At the PBEsol level, Fe₂NiB (space group I4̄) (+4.5% uniaxial strain along [100]) shows a magnetic moment of 0.98 μB per atom.
According to PBEsol, Ga4NP3 (space group P3m1) (at 3 GPa) has a volume of 17.3 Å³ per atom.
According to MACE-MPA-0 (machine-learned potential), Ta₂TiSiC₄ (space group P3m1) (P3m1 order with 40% unlike pairs) has a volume of 13.0 Å³ per atom.
At the MACE-MPA-0 (machine-learned potential) level, WCo₃Al₂ (space group P4/mmm) shows a shear modulus (Hill average) of 117.7 GPa, a Young's modulus (Hill average) of 301.6 GPa, an elastic constant C11 of 356.3 GPa, an elastic constant C12 of 146.6 GPa, an elastic constant C13 of 177.0 GPa and an elastic constant C33 of 358.6 GPa.
At the PBEsol+D3(BJ) level, alpha-tetrathiafulvalene (C6H4S4) (space group P21/c) (remark: doubtful: it includes the strain energy of another functional's geometry) shows a formation energy of 0.16 eV per atom. In the lab, it shows a formation enthalpy of 290.8 kJ/mol (from the enthalpy of combustion).
According to EAM (force field), Ti₂CuAl (space group P2₁/m) (remark: doubtful: it relaxed to a cell whose proportions differ from the given one's by over 8%; without LO-TO splitting) has a highest zone-center phonon of 298 cm⁻¹.
According to r2SCAN+rVV10, Bi2Ga2Te3S3 (space group Pm) has a volume of 26.9 Å³ per atom.
At the HSEsol level, MnSbS₂Br (space group C2/m) (-1% biaxial strain in the (001) plane) shows a calculated band gap of 1.96 eV.
According to B3PW91, La₂GeCl₂ (space group R3̄m) has a calculated band gap of 1.25 eV.
According to HSE06, Ni₃Au₂AgBi₂ (space group Amm2) has a calculated band gap of 0.00 eV.
According to PBEsol, Sb₄MnSe₈ (space group R3̄m) has a lattice constant a of 7.783 Å, a lattice constant c of 18.51 Å, a density of 6.022 g/cm³, a mean distance to the nearest neighbour of 2.692 Å, a shortest distance from Sb to its first shell of neighbours of 2.807 Å and a longest distance from Sb to its first shell of neighbours of 2.872 Å.
According to PET-OMAD-S (machine-learned potential), Sn₄Cd₃PbSe₂Te₆ (space group Pm) (remark: without LO-TO splitting) has a highest zone-center phonon of 138 cm⁻¹.
At the PBEsol+DMFT level, CoNi₆Sb (space group P4/mmm) (-0.5% biaxial strain in the (110) plane) shows a largest lasting moment of a d shell in the paramagnet of 1.521 μB and a largest instantaneous moment of a d shell of 1.838 μB.
At the SevenNet-l3i5 (machine-learned potential) level, ZrTaSi (space group P6̄2m) shows a bulk modulus of 153 GPa.
At the PBEsol level, SrCaAl₂O₅ (space group Cm) shows a lattice constant a of 7.612 Å, a lattice constant b of 14.68 Å, a lattice constant c of 5.320 Å, a density of 4.070 g/cm³, a mean distance to the nearest neighbour of 1.946 Å and a β of the conventional cell of 134.1 °.
At the PBEsol level, SiO₂ (space group P6₃22) (-2% uniaxial strain along [1-100]) shows a hole mass (harmonic mean over directions) of 1.676 m_e, an energy relative to the unstrained cell of 1.749 meV/atom and a uniaxial stress, positive in tension of -1.377 GPa.
According to LDA, Ba2RuHgN (space group P4/mmm) has a lowest optical phonon at the zone centre (negative if imaginary) of 19.01 cm⁻¹.
At the r²SCAN level, Hf₃CdHg₂Ga₆ (space group C2/m) shows a lattice constant a of 10.02 Å, a lattice constant b of 6.001 Å, a lattice constant c of 7.204 Å, a density of 11.26 g/cm³, a mean distance to the nearest neighbour of 2.906 Å and a β of the conventional cell of 93.24 °.
According to AM05, VRuCoNi (space group Pmmm) (on the lattice of VRuCoPt) has a magnetic moment of 0.29 μB per atom.
At the r²SCAN level, MnRhCoGe (space group F-43m) shows a density of states within about 0.2 eV of the Fermi level of 0.267 states/eV per atom, a mean Fermi velocity of 6.577 10⁵ m/s, a spin polarisation near the Fermi level of 71.83 %, a shear modulus (Hill average) of 80.62 GPa, a Young's modulus (Hill average) of 212.8 GPa and an elastic constant C11 of 265.3 GPa.
According to PBEsol, MnFe₃PdNi₃ (space group Imm2) has a volume of 11.6 Å³ per atom.
At the vdW-DF2 level, YMn2Co2 (space group I4/mmm) (remark: doubtful) shows a magnetic moment of 0.00 μB per atom.
According to r2SCAN+D3(BJ), SeS (space group P1) (at 6 GPa) has an electron effective mass of 0.18 electron masses.
According to HSE06, RbKPb₂Bi₂ (space group P3m1) (remark: doubtful) has an electron effective mass of 0.91 electron masses.
At the LAK level, Rb₂Ga₂As₂O (space group C2/m) (remark: doubtful) shows a hole mass (harmonic mean over directions) of 0.588 m_e.
At the PBEsol level, ordered Sn₀.₂₅Si₀.₇₅O₂ (space group C2) (+4.5% biaxial strain in the (001) plane) shows a mean electronic relative permittivity of 2.402 and a long-wavelength refractive index (mean over directions) of 1.550.
At the WC level, In₃GaAs₃Bi (space group P4/mmm) shows a calculated band gap of 0.00 eV.
At the SCAN level, PbCrF₆ (space group Fm3̄m) shows a magnetic moment of 0.25 μB per atom.
At the r2SCAN+D3(BJ) level, C₁₀H₁₈Br₂N₄S₂Sn (space group P1̄) (remark: doubtful: the cells may differ in a second way, such as a distortion that only some of them made, so their differences needn't come from the stated change) shows a lowest optical phonon at the zone centre (negative if imaginary) of -77.34 cm⁻¹.
At the HSE06 level, W2S2TeSe (space group Imm2) shows a density of states within about 0.4 eV of the Fermi level of 0.316 states/eV per atom.
At the r²SCAN level, Ga₄BP₅ (space group I4̄m2) shows a hole mass (harmonic mean over directions) of 0.241 m_e, a shear modulus (Hill average) of 65.19 GPa, a Young's modulus (Hill average) of 160.1 GPa, an elastic constant C11 of 190.9 GPa and an elastic constant C12 of 32.88 GPa.
According to r2SCAN+SOC, Ti₅Ta (space group P6̄2m) (+2.4% uniaxial strain along [0001]) has a volume of 17.7 Å³ per atom.